Calculated properties

HISS+SOC predicts that hexagonal calcium palladium germanide (CaPdGe) in P6<sub>3</sub>/mmc has a calculated band-gap energy of 0.00 eV.
HSE03 gives tetragonal Rh-Cu compound Rh<sub>3</sub>Cu in P4/mmm a calculated band-gap energy of 0.00 eV.
Measurements on unstrained ZnTiO3 (R-3) find a band gap of 3.1 eV. r2SCAN gives ilmenite-type ZnTiO<sub>3</sub> ([0001] axis strained by +2.25%, remaining dimensions unchanged) a calculated band-gap energy of 3.46 eV.
Measurements on unstrained AgAlS2 (chalcopyrite, I-42d) find a band gap of 3.13 eV. r2SCAN50 gives rhombohedral silver aluminum sulfide (AgAlS<sub>2</sub>) in R-3m (-3.6% uniaxial strain parallel to [1-100]) a calculated band-gap energy of 4.92 eV.
PBEsol predicts that In3SiCN3 in Pm has a calculated band-gap energy of 0.80 eV.
PBEsol gives tetragonal Cu-Rh-Al compound CuRhAl<sub>2</sub> in P4/mmm a calculated band-gap energy of 0.00 eV.
optB86b-vdW predicts that rhombohedral Li-Ni compound LiNi in R-3m (keeping the MgNi lattice) has a calculated band-gap energy of 0.00 eV.
HSE06 predicts that monoclinic tantalum titanium silicide (TaTiSi<sub>4</sub>) in Cm has a calculated band-gap energy of 0.00 eV.
HSEsol predicts that Cs2SrOsO6 in Fm-3m has a calculated band-gap energy of 2.36 eV.
GW (G₀W₀@HSE06) predicts that trigonal lithium ruthenium fluoride (LiRuF<sub>6</sub>) in P312 has a calculated band-gap energy of 5.90 eV.
Experimentally, CaIn2O4 (Pnma) has a band gap of 3.2 eV (powder, approximate, RuO2-loaded photocatalyst). HSE06 gives CaIn2O4 in Cmcm a calculated band-gap energy of 3.21 eV.
LDA gives Ga2Al3Se8 in C2/m a calculated band-gap energy of 0.00 eV.
GLLB-SC gives cubic Al1 B3 N4 in P-43m (-3% uniaxial strain parallel to [111]) a calculated band-gap energy of 5.57 eV.
SCAN gives orthorhombic scandium lanthanum silicide (ScLaSi<sub>2</sub>) in Amm2 a calculated band-gap energy of 0.00 eV.
In experiments on unstrained Bi2Te2S (R-3m), the band gap is 0.22 eV (polycrystal, from the Seebeck coefficient against temperature). evGW0@r2SCAN gives tetradymite (Bi<sub>2</sub>Te<sub>2</sub>S) (under +2.25% shear between [1-100] and [0001]) a calculated band-gap energy of 0.74 eV.
r2SCAN predicts that tetragonal magnesium zinc telluride (MgZnTe<sub>2</sub>) in P-4m2 (superlattice with a 3 + 3 repeat) has a calculated band-gap energy of 2.19 eV.
In the lab, AgAlTe2 (chalcopyrite, I-42d) shows a band gap of 2.27 eV (direct). LDA gives tetragonal silver aluminum telluride (AgAlTe<sub>2</sub>) in P-4m2 a calculated band-gap energy of 0.52 eV.
Hartree-Fock gives trigonal potassium indium tungsten oxide (KInW<sub>2</sub>O<sub>8</sub>) in P-3m1 a calculated band-gap energy of 14.34 eV.
rev-vdW-DF2 predicts that triclinic S1 Sb2 Se1 Te2 in P-1 has a calculated band-gap energy of 0.00 eV.
HSE06 predicts that tetragonal V-Cu compound V<sub>3</sub>Cu<sub>2</sub> in I4/mmm (pressurized to 9 GPa) has a calculated band-gap energy of 0.00 eV.
Experiment gives Si0.70Ge0.30 (alloy, amorphous) an optical gap of 1.5 eV (film, hydrogenated amorphous alloy). HSE06 gives tetragonal Ge3 Si7 in I-4m2 a calculated band-gap energy of 0.93 eV.
LDA predicts that orthorhombic magnesium lithium telluride (MgLiTe<sub>2</sub>) in Amm2 has a calculated band-gap energy of 0.00 eV.
Measurements on unstrained PtS2 (P-3m1) find a band gap of 0.95 eV. GW (G₀W₀@PBE) predicts that PtS2 in R-3m (-2.4% biaxial strain in the (0001) plane) has a calculated band-gap energy of 1.33 eV.
HISS gives cubic magnesium zinc telluride (Mg<sub>3</sub>ZnTe<sub>4</sub>) in P-43m ((111) biaxial strain, ε<sub>∥</sub> = +4.5%, ε<sub>⊥</sub> = 0) a calculated band-gap energy of 2.63 eV.
r2SCAN predicts that orthorhombic scandium gallium oxide (Sc<sub>3</sub>GaO<sub>6</sub>) in Cmc2<sub>1</sub> (pressurized to 12 GPa) has a calculated band-gap energy of 4.64 eV.
r2SCAN+D3(BJ) predicts that Sn2O3 in P21/c (-1.5% biaxial strain in the (001) plane) has a calculated band-gap energy of 1.64 eV.
HSE06+D3(BJ) predicts that trigonal Pt2 S5 Se1 Zr1 in P3m1 has a calculated band-gap energy of 0.32 eV.
r2SCAN0 predicts that monoclinic I1 Mn1 O2 Sb1 in P2<sub>1</sub>/m (keeping the CdSbO<sub>2</sub>I lattice) has a calculated band-gap energy of 3.98 eV.
Experiment gives BeTe (F-43m) a band gap of 2.8 eV (zinc blende, 300 K, indirect, optical reflection). revPBE0 gives zinc-blende BeTe a calculated band-gap energy of 3.45 eV.
evGW@r2SCAN predicts that monoclinic Cl1 Hf1 S2 Tl1 in P2<sub>1</sub>/m (-1.5% uniaxial strain parallel to [010]) has a calculated band-gap energy of 2.96 eV.
r2SCAN+D3(BJ)-ATM gives tetragonal BaO<sub>2</sub> a calculated band-gap energy of 2.70 eV.
HSE06 gives tetragonal hafnium zirconium carbide (Hf<sub>3</sub>ZrC<sub>4</sub>) in P4/mmm a calculated band-gap energy of 0.00 eV.